Calculated properties

With WC, we obtain for TiMnIr6 (P-6m2) a net moment of 0.15 μB per atom. With B1WC, we obtain for CsK2MnSe4 (I-42m) (ferromagnetic alignment) a calculated band gap of 1.83 eV. Calculations on SnHgZn2S4 (I-42m) (-3% biaxial strain in the (001) plane) with r2SCAN (remark: doubtful: two programs disagree under PBEsol) yield a mean electron mass of 0.67 electron masses. Calculations on Al7Bi3As2Sb2 (R3m) with WC (remark: doubtful: it includes the strain energy of another functional's geometry) yield an energy of formation of -0.09 eV per atom. With PBEsol, we obtain for Co3Ge2Se2 (R-3m) an energy of formation of -0.16 eV per atom. Calculations on SrWPO2 (P4/mmm) (pressurized to 4 GPa) with HSE06 yield a calculated band gap of 0.00 eV. With PBEsol, we obtain for Mn3FePt4 (P4/mmm) (remark: not the ground state) a density of states within about 0.2 eV of the Fermi level of 0.760 states/eV per atom, a spin polarisation near the Fermi level of -5.78 %, a shear modulus (Hill average) of 73.65 GPa, a Young's modulus (Hill average) of 194.2 GPa, an elastic constant C11 of 284.7 GPa and an elastic constant C12 of 59.01 GPa. Calculations on Fe2Pd3Ni3 (Pmmm) with SevenNet-l3i5 (machine-learned potential) yield an energy of formation of -0.07 eV per atom. With PBEsol, we obtain for Mg2VO3 (C2/m) a density of 4.381 g/cm³, a mean distance to the nearest neighbour of 2.071 Å, a lattice constant a of 5.022 Å, a lattice constant b of 2.998 Å, a lattice constant c of 7.428 Å and a β of the conventional cell of 90.44 °. With PBEsol, we obtain for Sb2InSe4Cl (C2/m) a calculated smallest direct gap of 1.114 eV. With vdW-DF3-opt2, we obtain for AsOF (P21) (relaxed from P1) a volume of 16.3 Å³ per atom. Calculations on BeCdHgS3 (Cm) with r2SCAN yield a hole mass (harmonic mean over directions) of 0.408 m_e, a shear modulus (Hill average) of 25.24 GPa, a Young's modulus (Hill average) of 67.45 GPa, a Poisson's ratio (Hill average) of 0.336 and a longitudinal speed of sound in a polycrystal of 4.341 km/s. With MACE-MPA-0 (machine-learned potential), we obtain for CuCrS2 (P63/mmc) a volume of 18.6 Å³ per atom. As measured, CuCrS2 (R3m) has a volume of 16.35 Å³/atom (diffraction). Calculations on V3C2 (Cmcm) with r2SCAN yield an elastic Debye temperature of 832.6 K. Calculations on PF3 (Ama2) (-1.5% biaxial strain in the (100) plane) with r2SCAN+D3(BJ) yield an energy relative to the unstrained cell of 1.494 meV/atom and a mean in-plane stress, positive in tension of -0.401 GPa. With PBEsol, we obtain for Cu2ZnBr2I2 (P1) (remark: without LO-TO splitting) a top optical phonon of 198 cm⁻¹. With PBEsol, we obtain for PbTaNO2 (Imma) a volume of 13.3 Å³ per atom. With LDA, we obtain for Cr2Rh3Cu (P4/mmm) a density of states within about 0.2 eV of the Fermi level of 0.987 states/eV per atom. With LDA, we obtain for Ag3Cu3Sn2 (R3m) (remark: doubtful: it includes the strain energy of another functional's geometry) an energy of formation of 0.08 eV per atom. With PBEsol, we obtain for V2MoO8 (Cmm2) a volume of 12.9 Å³ per atom. As measured, it has a volume of 13.18 Å³/atom (diffraction). Calculations on Sr4Bi2S (I4/mmm) with MACE-MPA-0 (machine-learned potential) yield a shear modulus (Hill average) of 10.49 GPa, a Young's modulus (Hill average) of 27.71 GPa, an elastic constant C11 of 59.77 GPa, an elastic constant C12 of 4.50 GPa, an elastic constant C13 of 11.40 GPa and an elastic constant C33 of 58.76 GPa. Calculations on SrRhH6 (R-3m) with SevenNet-0 (machine-learned potential) yield a lowest optical phonon at the zone centre (negative if imaginary) of -350.6 cm⁻¹. With r2SCAN-L, we obtain for TiCuB (P-3m1) an energy of formation of -0.43 eV per atom. Calculations on HfZrInAl (P4mm) with PET-OMAD-S (machine-learned potential) yield a volume of 19.8 Å³ per atom.